First-principles data

Formula  Symmetry  System  lab value  Theory  Remark  Result
InAlN2  R3m  at 8 GPa  -  PBEsol  -  lattice constant a 3.248 Å; lattice constant c 16.19 Å; density 5.721 g/cm³; mean distance to the nearest neighbour 1.924 Å; mean distance from the N site to its 4 nearest neighbours 2.006 Å
WMoS4  Pm  -  -  LAK  doubtful: it includes the strain energy of another functional's geometry  energy of formation -0.89 eV/atom
PdPtSi2  P2_1/m, monoclinic  -  -  PET-OMat-S (machine-learned potential)  -  volume 15.2 Å³/atom
MnO2  Fd-3m, cubic  -  MnO2 (rutile, P42/mnm): ordered moment 2.34 μB (for Mn, neutron scattering)  HSE06  not the ground state  largest spin moment on one atom 3.045 μB
GaAl2Sb3  P3m1, trigonal  biaxial ε∥ = +2.4%, (10-10) plane  -  PBEsol  -  lowest optical phonon at the zone centre (negative if imaginary) 43.23 cm⁻¹
AgLi3O8  Amm2, orthorhombic  -  -  PBE+D3(BJ)  -  volume 11.2 Å³/atom
Zr3Si5C4Ge4  P3m1, trigonal  external pressure of 5 GPa  -  r2SCAN  -  density of states within about 0.4 eV of the Fermi level 0.219 states/eV per atom
Bi2RuAlO6  Fm-3m, cubic  external pressure of 2 GPa  -  PBEsol  doubtful  net moment 0.05 μB/atom
Ta2WCN2  Pm, monoclinic  biaxial ε∥ = +1.2%, (010) plane  -  PBE  -  longest distance from N to its first shell of neighbours 2.194 Å; strain normal to the (010) plane -0.506 %
Hg2Zn2S3Se  P3m1, trigonal  -  -  Stillinger-Weber (force field)  -  lowest optical phonon at the zone centre (negative if imaginary) 40.84 cm⁻¹
LuYSc2O6  P4/mmm, tetragonal  -  -  PBE  -  energy of formation -2.98 eV/atom
GaAl2P2As  Imm2, orthorhombic  +3% [001]/[100] shear strain  -  r2SCAN  -  lowest optical phonon at the zone centre (negative if imaginary) 109.2 cm⁻¹
Ga2S2Te  I4_1md, tetragonal  biaxial ε∥ = +3.6%, (001) plane  -  PBEsol  -  energy relative to the unstrained cell 11.53 meV/atom; mean in-plane stress, positive in tension 2.061 GPa
CuAu-I AlGaAs2  -  -  -  r2SCAN  -  volume 22.8 Å³/atom
Al3B5N8  Pmm2, orthorhombic  -  -  rev-vdW-DF2  -  volume 10.8 Å³/atom
Si2CGe  P3m1, trigonal  external pressure of 2 GPa  -  PET-MAD-S 1.6 (machine-learned potential)  -  volume 14.9 Å³/atom
Pb2TiMnO6  P4/mmm, tetragonal  -  -  r2SCAN  -  net moment 0.30 μB/atom
CoNiO2  P2/m  +2.4% biaxial strain in the (001) plane, other dimensions held  -  LDA  doubtful  density of states within about 0.4 eV of the Fermi level 1.018 states/eV per atom
4H-SiC  P63mc  +1.5% biaxial strain in the (0001) plane  unstrained SiC (4H, P63mc): electron mass 0.4 m_e (per valley with 3 valleys, used for Richardson constant on (0001))  RPBE  -  mean electron mass 0.35 m_e
SnGeSi  P3m1, trigonal  -3% [11-20] uniaxial strain  -  r2SCAN  -  mean transverse strain 0.638 %
γ-TaNO  -  biaxial ε∥ = +1.6%, (001) plane  unstrained TaNO (C2/m): volume 13.51 Å³/atom (diffraction)  PBEsol  -  volume 13.7 Å³/atom
In2PAs  R3m, rhombohedral  -  -  RPBE  -  volume 29.3 Å³/atom
Sc2SeTe2  -  2D form  -  PBEsol  doubtful  electron affinity 4.79 eV
AuGaO2  R3m, rhombohedral  -  -  LDA  doubtful  density of states within about 0.2 eV of the Fermi level 0.314 states/eV per atom
Ni2Ga3  P-3m1, trigonal  -  -  MACE-MPA-0 (machine-learned potential)  -  energy of formation -0.41 eV/atom
L12 LuAl3  Pm-3m  on the lattice of LuGa3  -  PBEsol  -  density of states within about 0.2 eV of the Fermi level 0.321 states/eV per atom; shear modulus (Hill average) 71.55 GPa; Young's modulus (Hill average) 169.1 GPa; elastic constant C11 178.8 GPa; elastic constant C12 43.34 GPa; elastic constant C44 74.21 GPa
BiSc3SeTe5  -  2D form  -  PBEsol  doubtful  ionization energy 4.95 eV
Be  P6_3/mmc, hexagonal  -  C44 162.5 GPa (single crystal, 298 K, adiabatic)  PBEsol  -  elastic constant C44 165.4 GPa; Drude plasma energy (mean over directions) 5.601 eV; Drude plasma energy (in the basal plane) 5.990 eV; Drude plasma energy (along c) 4.728 eV; resistivity times mean free path, ρλ (mean over directions) 19.77 10⁻¹⁶ Ω m²; resistivity times mean free path, ρλ (in the basal plane) 17.73 10⁻¹⁶ Ω m²
SiGe3  P-6m2  -1% uniaxial strain along [1-100]  -  PBEsol  without LO-TO splitting  top optical phonon 451 cm-1
GeSi5N8  I-4, tetragonal  (001) in-plane biaxial strain of +1.6%, no out-of-plane cell relaxation  -  GFN1-xTB (tight binding)  -  energy relative to the unstrained cell 7.395 meV/atom; mean in-plane stress, positive in tension 6.768 GPa
Fe4Co5Ni  Cmmm, orthorhombic  -  -  SevenNet-0 (machine-learned potential)  doubtful: it relaxed to a cell whose proportions differ from the given one's by over 8%; without LO-TO splitting  top optical phonon 259 cm-1
HfTa2  Fd-3m, cubic  -  -  revPBE  -  volume 20.4 Å³/atom